DFT results

When Sn2W (space group No. 180) is calculated with HSE03, the calculated E_gap is 0.34 eV. We ran SevenNet-0 (machine-learned potential) on Pb2SSe (space group No. 25) and found that its V/N is 28.7 Å3/atom. We ran PBE+D3(BJ) on W2NbTaSe8 (space group No. 25) ((010)-plane biaxial strain: -1.2%) and found that its V/N is 20.1 Å3/atom. When Zn3Mg3S5Se (space group No. 156) is calculated with PET-OMAD-S (machine-learned potential), the elastic constant C44 is 38.66 GPa. When WMn2Sn (space group Fm-3m) (+2.4% biaxial strain in the (001) plane) is calculated with PET-MAD-S 1.6 (machine-learned potential), the strain energy per atom is 17.50 meV/atom and the average in-plane stress (tensile positive) is 8.630 GPa. When RhPt (space group P4/mmm) (+1.6% biaxial strain in the (110) plane, other dimensions held) is calculated with PBEsol+SOC, the calculated E_gap is 0.00 eV. When NbTiGe2 (space group No. 65) is calculated with PBEsol, the lattice parameter a is 3.601 Å, the b-axis lattice constant is 4.696 Å, the unit cell dimension c is 7.589 Å, the mass density is 7.402 g cm⁻³ and the average nearest-neighbour interatomic distance is 2.597 Å. When ZrTi2 (space group P6/mmm) (+1.5% biaxial strain in the (0001) plane) is calculated with r²SCAN, the V/N is 19.8 Å3/atom. When Sb2Pb2O7 (space group Fd-3m) (+1% uniaxial strain along [110]) is calculated with PBE, the V/N is 14.6 Å3/atom. In the lab, unstrained Sb2Pb2O7 (Fd-3m) shows a volume of 12.78 Å³/atom (diffraction). We ran PBEsol on SnAg2Au3 (space group No. 12) ((001)-plane biaxial strain: -1.2%) (remark: doubtful) and found that its strain energy per atom is 4.091 meV/atom. When alpha-TeVO4 (space group No. 14) (under uniaxial strain of +4.5% in the [100] direction) is calculated with PBE, the lattice parameter a is 5.352 Å, the b-axis lattice constant is 4.972 Å, the unit cell dimension c is 12.71 Å, the mass density is 4.985 g cm⁻³, the average nearest-neighbour interatomic distance is 1.860 Å and the shortest V–X distance (X in the first shell) is 1.709 Å. Experiment gives TeVO4 (beta, monoclinic zigzag chain, P21/c) a = 4.379, b = 13.502, c = 5.446 Å (single crystal, P21/c setting, crystal structure determination, on the paper's own axes). We ran PET-OMAD-S+D3(BJ) (machine-learned potential) on AlGaScN3 (space group No. 156) and found that its V/N is 11.8 Å3/atom. When As (space group No. 64) (under uniaxial strain of +3% in the [001] direction) is calculated with vdW-DF-cx, the electronic DOS in a window of about ±0.2 eV centered on the Fermi energy is 0.033 states/eV per atom, the strain energy per atom is 1.469 meV/atom and the uniaxial stress σ (positive in tension) is 0.738 GPa. When GeTi3O8 (space group No. 149) (under uniaxial strain of -4.5% in the [0001] direction) is calculated with PBEsol, the lowest zone-center optical phonon frequency (negative if imaginary) is -71.88 1/cm. When B2Al3As4Sb (space group No. 8) is calculated with PBEsol, the calculated E_gap is 0.00 eV. When Bi2Te3 (space group No. 166) (biaxially strained by -2.25% in the (0001) plane, cell otherwise fixed) is calculated with PBE+D3(BJ), the average nearest-neighbour interatomic distance is 3.073 Å, the shortest Bi–X distance (X in the first shell) is 3.041 Å and the longest Bi bond length in the first coordination shell is 3.200 Å. When SiC (space group No. 156) is calculated with PBEsol, the electronic DOS in a window of about ±0.2 eV centered on the Fermi energy is 0.206 states/eV per atom. We ran PBEsol on Li2SiO3 (space group Cmc21) (-3.6% biaxial strain in the (001) plane) and found that its V/N is 9.3 Å3/atom. Experiment gives unstrained Li2SiO3 (Cmc21) a volume of 9.83 Å³/atom (298 K, diffraction). We ran PBE on KLaCr2O6 (space group P4/mmm) (at 8 GPa) and found that its lattice parameter a is 3.824 Å, its unit cell dimension c is 7.482 Å, its mass density is 5.738 g cm⁻³, its average nearest-neighbour interatomic distance is 2.032 Å, its shortest O–X distance (X in the first shell) is 1.801 Å and its longest O bond length in the first coordination shell is 1.940 Å. We ran r²SCAN on RuBiO3 (space group No. 161) and found that its V/N is 12.1 Å3/atom. We ran HSE06 on a 2D sheet of SnGeSe2 (+2% uniaxial strain along the shortest lattice vector) (remark: doubtful) and found that its ionization energy is 5.16 eV. When TcN (space group No. 194) is calculated with r²SCAN, the electronic DOS in a window of about ±0.2 eV centered on the Fermi energy is 0.615 states/eV per atom and the Fermi-surface average of vF is 5.627 10⁵ m/s. We ran LDA on Zr2CN (space group No. 166) and found that its V/N is 12.1 Å3/atom. When Al3Ga3As5Sb (space group No. 156) ((10-10)-plane biaxial strain: -1.5%) is calculated with SevenNet-l3i5 (machine-learned potential), the V/N is 24.4 Å3/atom. We ran PBEsol on vacancy-ordered double perovskite Rb2WCl6 (space group Fm-3m) (-3% biaxial strain in the (111) plane) and found that its V/N is 25.2 Å3/atom. As measured, unstrained Rb2WCl6 (Fm-3m) has a volume of 27.42 Å³/atom (293 K, diffraction). We ran HSE06@PBE on a 2D sheet of Sn2AsPCl2 (remark: doubtful) and found that its ionization energy is 6.20 eV. We ran r²SCAN on WTeMo2O12 (space group No. 75) (biaxially strained by -2.25% in the (100) plane, cell otherwise fixed) and found that its strain energy per atom is 15.04 meV/atom and its average in-plane stress (tensile positive) is -8.737 GPa. We ran HSE06@PBE on PbZrCa2O6 (space group No. 123) and found that its calculated minimum direct band gap is 3.717 eV. We ran LDA on Pb2Ge2Se3Te3 (space group No. 8) ((001)-plane biaxial strain: +1.5%) and found that its V/N is 26.4 Å3/atom. When InHgS2 (space group No. 194) is calculated with r²SCAN, the electronic DOS in a window of about ±0.2 eV centered on the Fermi energy is 0.257 states/eV per atom. We ran PBE on RuMnO3 (space group No. 161) ((0001)-plane biaxial strain: -1%) and found that its V/N is 10.3 Å3/atom. We ran r²SCAN on AlIn2N3 (space group No. 146) and found that its V/N is 13.7 Å3/atom.